HgAl2S4 in I-4, #82 | DFT-r2SCAN | atomic volume 22.8 Å³ per atom [observed: volume 22.07 Å³/atom (diffraction)]